DFT results

LDA predicts that FePd (space group R-3m) has a magnetization M of 1.56 Bohr magnetons per atom. In the lab, FePd (disordered fcc, Fm-3m) shows a saturation moment per atom of 1.5 μB (298 K, atomically disordered).
PBE gives VPd2Pb (space group Fm-3m) (remark: not the ground state; doubtful) a magnetization M of 0.60 Bohr magnetons per atom.
AM05 gives Co (space group Im-3m) a magnetization M of 1.72 Bohr magnetons per atom. In the lab, it shows a saturation moment per atom of 1.41 μB (bcc).
PBEsol predicts that MnVBi2 (space group P-3m1) has a magnetization M of 1.35 Bohr magnetons per atom.
RPBE gives Fe3Ni (space group Pm-3m) (keeping the Fe3Pt lattice) a magnetization M of 2.22 Bohr magnetons per atom.
PBEsol gives an ultrathin sheet of MnPTe3 (under an in-plane biaxial strain of -1.5%) a magnetization M of 0.32 Bohr magnetons per atom.
PBE+D3(BJ) gives VAsCl (space group P3m1) (+2% biaxial strain in the (0001) plane) a magnetization M of 0.06 Bohr magnetons per atom.
optB86b-vdW predicts that WReS4 (space group P-6m2) (at 1 gigapascals) has a magnetization M of 0.08 Bohr magnetons per atom.
PBEsol predicts that NdMn2Si2 (space group I4/mmm) (-2% [001] uniaxial strain) has a magnetization M of 1.30 Bohr magnetons per atom. In experiments on unstrained NdMn2Si2 (ThCr2Si2 type, I4/mmm), the saturation moment per atom is 1.03 μB (powder, 4.2 K, at 20 kOe, Faraday method).
AM05 predicts that ordered MnSe0.5Te0.5 (space group Cm) (+2% biaxial strain parallel to (010)) has a magnetization M of 0.00 Bohr magnetons per atom.
PBEsol gives BaSrFeBiO6 (space group F-43m) a magnetization M of 0.29 Bohr magnetons per atom.
PBE predicts that L12 Pd3Fe (-2.4% biaxial strain parallel to (001)) has a magnetization M of 1.06 Bohr magnetons per atom. As measured, unstrained Pd3Fe (Pm-3m) has a saturation moment per atom of 1.09 μB (experimental moment per formula unit).
PBEsol predicts that an ultrathin sheet of TiBr3 (under an in-plane biaxial strain of +0.75%) has a magnetization M of 0.25 Bohr magnetons per atom.
AM05 predicts that SrCaFeNbO6 (space group F-43m) (remark: not the ground state) has a magnetization M of 0.47 Bohr magnetons per atom.
PBEsol gives Fe3Co3Pb2C2 (space group Pmmm) (+1.5% biaxial strain in the (100) plane, other dimensions held) a magnetization M of 0.66 Bohr magnetons per atom.
PBE predicts that IrCu2Ni (space group P3m1) has a magnetization M of 0.19 Bohr magnetons per atom.
LDA gives Fe2CoNi (space group P4/mmm) (-1% biaxial strain parallel to (001)) a magnetization M of 1.94 Bohr magnetons per atom.
rev-vdW-DF2 predicts that FeC2N2O2 (space group C2/m) has a magnetization M of 0.57 Bohr magnetons per atom.
PBE predicts that FeNiO2 (space group P3m1) (-3.6% biaxial strain parallel to (0001)) (remark: doubtful) has a magnetization M of 1.15 Bohr magnetons per atom.
PBEsol gives Cu2CrO4 (space group C2/c) (remark: doubtful: it relaxed to a cell whose proportions differ from the given one's by over 8%) a magnetization M of 0.01 Bohr magnetons per atom.
r2SCAN predicts that Cs2MnTe2 (space group Ibam) (-4.5% [010] uniaxial strain) has a magnetization M of 1.00 Bohr magnetons per atom.
PBE+U gives Zn2Cr2Nb2O9 (space group P1) a magnetization M of 0.53 Bohr magnetons per atom.
PBEsol predicts that an ultrathin sheet of CrBr3 (under an in-plane biaxial strain of +1.5%) has a magnetization M of 0.75 Bohr magnetons per atom.
LDA predicts that Ge2VSbTe5 (space group P3m1) has a magnetization M of 0.23 Bohr magnetons per atom.